First-principles data

Al3N2Sb (space group P3m1) was studied in DFT-HSE06, where its mean atomic volume equals 15.2 A^3/atom. Y3Sc2InN6 (space group P2/m, No. 10) was studied in B3LYP, where its mean atomic volume equals 13.6 A^3/atom. double perovskite Sr2AlTaO6 (P = 5 GPa) was studied in DFT-PBEsol, where its bulk modulus equals 205 GPa. Within DFT-HSE06, AlGe2Sb (space group I-42d, No. 122) (+0.8% biaxial strain parallel to (001)) is found to have a frequency of the lowest Γ-point optical mode (negative values denote imaginary frequencies) of 69.09 cm^-1. Within DFT-r2SCAN, hexagonal Li3P (space group P63/mmc) is found to have a mean atomic volume of 14.5 A^3/atom. In experiments on it, the volume is 14.63 Å³/atom (167 K, diffraction). TiCuIn (space group P63/mmc) was studied in DFT-PBEsol, where its mean atomic volume equals 16.2 A^3/atom. Within DFT-HSE06, La2Mn2O3S2 (space group I4/mmm, No. 139) (remark: not the ground state) is found to have a largest atomic spin magnetic moment of 4.266 μ_B. Within DFT-r2SCAN, W3Sn (space group Pm-3n, No. 223) is found to have a N(E) within ~0.2 eV of E_F of 0.491 states/eV per atom. Within DFT-r2SCAN, rhombohedral LaGaO3 (+3.6% [1-100] uniaxial strain, lateral dimensions fixed) is found to have a calculated band-gap energy of 3.97 eV. Measurements on unstrained LaGaO3 (Pnma) find a band gap of 4.4 eV. AgCuS (space group Cmcm) was studied in DFT-HSE06, where its mean atomic volume equals 19.2 A^3/atom. Experiment gives it a volume of 18.00 Å³/atom (diffraction). SrAg2Se2 (space group P-3m1, No. 164) was studied in DFT-r2SCAN (remark: doubtful), where its static ε_r equals 14.1. Within DFT-r2SCAN, ordered V5In0.5Ga0.5 (space group C2/m, No. 12) (-1% biaxial strain parallel to (100)) is found to have a longest Ga–neighbour distance in the first coordination sphere of 3.066 Å and a lattice strain perpendicular to the (100) planes of 0.901 %. ilmenite CdSnO3 (space group R-3) (+1.5% uniaxial strain along [11-20], other dimensions held) was studied in DFT-PBEsol (remark: without LO-TO splitting), where its highest Γ-point phonon frequency equals 584 cm^-1. Within DFT (LDA), ordered Ta0.4Nb0.6 (space group Fmmm, No. 69) is found to have a mean atomic volume of 17.4 A^3/atom. HgGa2Se2Te2 (space group C2, No. 5) was studied in GW (G₀W₀@HSE06), where its calculated band-gap energy equals 1.78 eV. Al2GaP3 (space group R3, No. 146) was studied in DFT-r2SCAN, where its mean atomic volume equals 20.5 A^3/atom. Ga2AlP3 (space group I-4m2, No. 119) (P = 3 GPa) was studied in DFT-r2SCAN, where its relative change in volume ΔV/V_0 equals -3.094 %. Within DFT-PBEsol, AgAlSe2 (space group Pmn21, No. 31) is found to have a N(E) within ~0.4 eV of E_F of 0.046 states/eV per atom and a Γ-point frequency of the computational cell's topmost phonon branch of 418.8 cm^-1. Within DFT-r2SCAN, half-Heusler TiPtGe is found to have a formation enthalpy of -0.99 eV/atom. Within DFT-r2SCAN, thortveitite-type Cd2V2O7 (remark: doubtful: two programs disagree under PBEsol) is found to have an average linear CTE at 300 K of 3.601 ppm/°C. Within DFT-r2SCAN, Sc6AlGaSi4 (space group C2/m, No. 12) is found to have an Al–neighbour distance averaged over the 8 closest atoms of 2.747 Å and a Ga–neighbour distance averaged over the 8 closest atoms of 2.776 Å. Within r2SCAN+SOC, RbAgAlF6 (space group C2, No. 5) is found to have a mean atomic volume of 17.0 A^3/atom. SrLa2Hg3 (space group P4/mmm, No. 123) was studied in DFT-r2SCAN, where its lattice parameter along the a axis equals 3.924 Å, its lattice parameter c equals 11.80 Å, its ρ_calc equals 8.843 g/cm³, its mean NN distance equals 3.373 Å, its minimum first-shell distance around La equals 3.345 Å and its longest La–neighbour distance in the first coordination sphere equals 3.374 Å. Within r2SCAN+rVV10, Rh2AlSi2 (space group C2/m, No. 12) is found to have a N(E) within ~0.4 eV of E_F of 0.230 states/eV per atom. Within rVV10, ZrSnPtS6 (space group P3m1, No. 156) is found to have a frequency of the lowest Γ-point optical mode (negative values denote imaginary frequencies) of 25.86 cm^-1. LiScNiSi (space group F-43m, No. 216) (+2.4% biaxial strain parallel to (001)) was studied in Hartree-Fock, where its total energy per atom referenced to zero strain equals 7.321 meV atom⁻¹ and its average in-plane stress (tensile positive) equals 3.304 GPa. Within HLE16, CaAgGaTe3 (space group Cm, No. 8) (remark: doubtful) is found to have a harmonic average of the effective mass of holes over crystal directions of 0.782 m_0. Within DFT (LDA), Nb2Ta (space group C2/m) is found to have a formation enthalpy of -0.01 eV/atom. Within DFT-PBEsol, Mg7S3Te4 (space group Imm2, No. 44) is found to have a θ_D from the mean sound velocity of 226.1 K and a harmonic average of the effective mass of holes over crystal directions of 0.461 m_0. Within DFT-r2SCAN, TlLiZn3O4 (space group Cm, No. 8) (same cell size and shape as TlLiCd3O4) is found to have a mean NN distance of 2.110 Å and a first-shell ⟨d⟩ at the Zn site of 2.147 Å. InPS2Se2 (space group P1, No. 1) was studied in PET-MAD-S 1.6 (machine-learned potential), where its bulk modulus equals 21 GPa. Mg2Zn4S3Te3 (space group P3m1, No. 156) was studied in PET-OMAD-S (machine-learned potential), where its elastic stiffness constant C44 equals 15.44 GPa, its Hill-averaged Poisson ratio equals 0.329, its polycrystalline longitudinal elastic wave velocity v_l equals 4.249 km/s, its speed of sound (shear waves, polycrystal) equals 2.147 km/s and its θ_D from the mean sound velocity equals 245.9 K.